According to GLLB-SC, PbCd3S2Se2 (Pm, no. 6) (cell parameters taken from Cd3HgS2Se2) has a calculated smallest direct gap of 2.292 eV.
According to GLLB-SC, half-Heusler FeTaSb (uniaxial [110] strain of -3%) has a calculated smallest direct gap of 2.320 eV.
At the HSE06@PBE level, K4Br3Cl (Im-3m) shows a calculated smallest direct gap of 5.443 eV.
According to rev-vdW-DF2, Mo2W2Se7Te (P3m1, no. 156) has a calculated smallest direct gap of 0.883 eV.
At the DFT-r2SCAN level, GaAlO3 (R-3c) shows a calculated smallest direct gap of 3.517 eV. Measurements on GaAlO3 (alloy, R-3c) find a band gap of 6.45 eV (film, XPS energy-loss onset).
At the GW (G0W0@LDA) level, zinc-blende magnesium oxide shows a calculated smallest direct gap of 6.198 eV. When MgO (Fm-3m) is measured, the band gap is 7.6 eV.
At the r2SCAN+rVV10 level, ordered Ge0.1Si0.9 (R3m, no. 160) (+3% (0001) biaxial strain) shows a calculated smallest direct gap of 0.991 eV.
According to DFT-PBE, In3AlO6 (Cm) (at 4 GPa) has a calculated smallest direct gap of 1.722 eV.
At the DFT-PBEsol level, inverse spinel magnesium gallate (Imma, no. 74) (uniaxial [010] strain of -1.6%) shows a calculated smallest direct gap of 2.704 eV.
At the LAK level, ordered Sn0.1Si0.9 (I-4m2, no. 119) (uniaxial [001] strain of +1%) shows a calculated smallest direct gap of 0.842 eV.
At the GW (G0W0@PBE) level, ordered MoSe1.5Te0.5 (P3m1, no. 156) (-3% (0001) biaxial strain, out-of-plane dimension fixed) (remark: doubtful) shows a calculated smallest direct gap of 0.828 eV. Measurements on MoSe1.5Te0.5 (alloy, P63/mmc) find an optical gap of 1.42 eV (1 layer, photoluminescence peak).
According to GW (G0W0@PBE), HfCs2Cl3I3 (R3m, no. 160) has a calculated smallest direct gap of 4.989 eV.
According to HSE06@PBE, 1T-HfS2 (P-3m1) (-1% uniaxial strain along [1-100]) has a calculated smallest direct gap of 2.773 eV.
According to DFT-PBEsol, rock-salt potassium bromide has a calculated smallest direct gap of 4.348 eV. Measurements on it find a band gap of 7.5 eV (NaCl structure, approximate value).
According to HSE06@PBE, Zn2SiGeP4 (Pc, no. 7) (+3.6% (010) biaxial strain, out-of-plane dimension fixed) has a calculated smallest direct gap of 1.879 eV.
According to DFT-PBEsol, B4N3P (Cm, no. 8) (strained +1.2% in shear between [010] and [100]) has a calculated smallest direct gap of 1.824 eV.
According to HSE06@PBE, SnGe2O6 (C222, no. 21) has a calculated smallest direct gap of 4.372 eV.
At the DFT-PBE level, Li2AgAuPd2O4 (Pmm2) (+2% biaxial strain in the (100) plane) shows a calculated smallest direct gap of 0.397 eV.
At the optB88-vdW level, In2GaYN4 (indium gallium yttrium nitride) (Pm, no. 6) (1.5 GPa) shows a calculated smallest direct gap of 0.724 eV.
According to DFT-HSE06, InSc3Al2N6 (P3m1) (on the lattice of InGa3Al2N6) has a calculated smallest direct gap of 3.144 eV.
At the DFT-PBE level, laurite (ruthenium disulfide) shows a calculated smallest direct gap of 0.793 eV. Experiment gives RuS2 (Pa-3) a smallest direct gap of 1.85 eV.
At the GLLB-SC level, InGa3O6 (R3) shows a calculated smallest direct gap of 4.601 eV. Experiment gives In0.5Ga1.5O3 (alloy, monoclinic beta-Ga2O3 type (dominant), C2/m) a band gap of 4.55 eV (film).
At the HSE06@PBE level, TaNbO5 (tantalum niobium oxide) (Pm, no. 6) (uniaxial [001] strain of +1.5%) shows a calculated smallest direct gap of 4.383 eV.
According to HSE06@PBE, SnCSi2O8 (C2, no. 5) (-1.5% (010) biaxial strain) has a calculated smallest direct gap of 4.769 eV.
At the DFT-HSE06 level, PZT 50/50 (Pb2ZrTiO6) (R3m, no. 160) shows a calculated smallest direct gap of 4.253 eV.
At the GW (G0W0@PBE) level, baddeleyite-type hafnium oxide (-1.5% (100) biaxial strain, out-of-plane dimension fixed) shows a calculated smallest direct gap of 5.621 eV. Experimentally, unstrained HfO2 (monoclinic, P21/c) has a smallest direct gap of 5.61 eV (powder, 300 K, diffuse reflectance).
According to DFT (LDA), HfGeSi2O8 (P3m1, no. 156) has a calculated smallest direct gap of 4.285 eV.
At the DFT-r2SCAN level, BaSeO4 (F-43m) shows a calculated smallest direct gap of 4.067 eV.
At the PBE+D4 level, cubic SbK3 (Fm-3m) shows a calculated smallest direct gap of 0.742 eV. Measurements on it find a band gap of 1.4 eV (cubic, p-type).
At the PW91 level, YGaP2 (P3m1) shows a calculated smallest direct gap of 1.136 eV.
According to DFT-PBEsol, Cu2InAlO4 (C2/m) has a calculated smallest direct gap of 1.181 eV.
According to HSE06@PBE, anti-CdCl2-type cesium oxide (-3.6% (0001) biaxial strain) has a calculated smallest direct gap of 3.011 eV. In the lab, unstrained Cs2O (R-3m) shows a smallest direct gap of 2.2 eV (powder, 4.2 K, optical absorption).